DFT results

Zn4SnGeO8 (C2/m), neutral O vacancy (next to 1 Sn and 3 Zn), 28-atom cell by DD-RSH-CAM => calculated widest gap in the density of states around EF 3.468 eV, calculated HOMO-LUMO gap 3.468 eV
Sc2RuZn4 (P4/nmm), (100) surface, 6.7 Å film by HSE => near-Fermi-level density of states (DOS, window half-width ≈ 0.2 eV) 0.360 states/eV per atom
WSTe (Pmma, #51), 2D sheet, 2L by rVV10 => ionization potential (IP) 4.96 eV
TaSnPtS6 (Cm), sheet, 2 layers by HSE (remark: doubtful) => work function 5.29 eV
In2BiO5 (C2/c, #15), (100) face, 10.3 Å thin film by r²SCAN (remark: doubtful: the cell's symmetry or starting geometry may have kept it from a lower structure) => work function 5.61 eV
NaLiRu2O6 (C2, #5) by r²SCAN => crystallographic density Dx 4.927 g/cm^3, mean nearest-neighbour (NN) spacing 1.975 angstrom, length of lattice vector a 5.040 angstrom, b 8.572 angstrom, cell parameter along the c axis 5.257 angstrom, conventional-cell β 103.2 degrees
YZrZn4 (F-43m, #216), neutral yttrium vacancy, 24 atoms per supercell by r²SCAN => mean outward relaxation of the nearest neighbours around the defect -0.080 angstrom, largest atomic shift in the host crystal 0.326 angstrom
strontium metavanadate (C2/c, #15), (001) face, 8.4 Å thin film by PBEsol+U => electron affinity (EA) 3.37 eV
stillwellite-type strontium borophosphate by MACE-MPA-0 (machine-learned potential) => volume per atom 12.0 A^3/atom [observed: volume 11.75 Å³/atom (diffraction)]
Sc8C2O (C2/m, #12), neutral interstitial hydrogen, 33 atoms per supercell by GGA-PBEsol => near-Fermi-level density of states (DOS, window half-width ≈ 0.4 eV) 1.012 states/eV per atom
BaAgBi (P-6m2, #187), neutral interstitial krypton, 24-atom cell, chemical potentials of the pure elements by PET-MAD-S 1.6 (machine-learned potential) => formation energy 2.34 eV
Hg3ZnS4 (Cm) by MACE-MPA-0 (machine-learned potential) => E_form -0.29 eV atom⁻¹
TiSn2Se6 (C2/m, #12) by r²SCAN+D3(BJ) => mean interlayer spacing ⟨d⟩ 6.155 angstrom
Ga2Al2BAs5 (R3m), (11-20) surface, 5.8 Å film by HSE => electron affinity (EA) 4.54 eV
Ba4Sr2AlGaO2 (I4/mmm) by vdW-DF3-opt1 => Debye temperature derived from elastic moduli 233.0 K
Ta4AlSi (P4/mcc, #124) by GGA-PBEsol => near-Fermi-level density of states (DOS, window half-width ≈ 0.4 eV) 0.596 states/eV per atom